Calculated properties

crystal	space group	case	measured	method	remark	result
MoNb2Al9	Fmmm, no. 69	-	-	HSE06	-	calculated band gap 0.00 eV
AgTi4	I4/mmm, no. 139	-	-	PET-OMat-S (machine-learned potential)	without LO-TO splitting	highest zone-center phonon 252 cm⁻¹
CsRbAg2S2	P4mm, no. 99	-	-	PET-MAD-S 1.6 (machine-learned potential)	-	shear modulus (Hill average) 12.42 GPa; Young's modulus (Hill average) 31.82 GPa; elastic constant C11 46.60 GPa; elastic constant C12 13.75 GPa; elastic constant C13 17.27 GPa; elastic constant C33 30.78 GPa
KRbSrZn2Se4	Cm, no. 8	-	-	DD-RSH-CAM+SOC	-	calculated smallest direct gap 3.378 eV
A15 Mo3Sn	-	+0.8% equibiaxial strain in (110)	-	HISS	-	volume 16.2 Å³ per atom
α-HgS	-	+1.6% (11-20) biaxial strain, out-of-plane dimension fixed	unstrained HgS (cinnabar, P3121): highest zone-centre phonon = 347.6 cm⁻¹ (powder, Raman spectroscopy)	PET-MAD-S 1.6+D3(BJ) (machine-learned potential)	without LO-TO splitting	highest zone-center phonon 338 cm⁻¹
Ni3Zn3Al	R-3m, no. 166	-	-	r2SCAN	doubtful	density of states within about 0.2 eV of the Fermi level 0.339 states/eV per atom
Zr2SnS6	C2/m, no. 12	-	-	rVV10	-	formation energy -1.27 eV per atom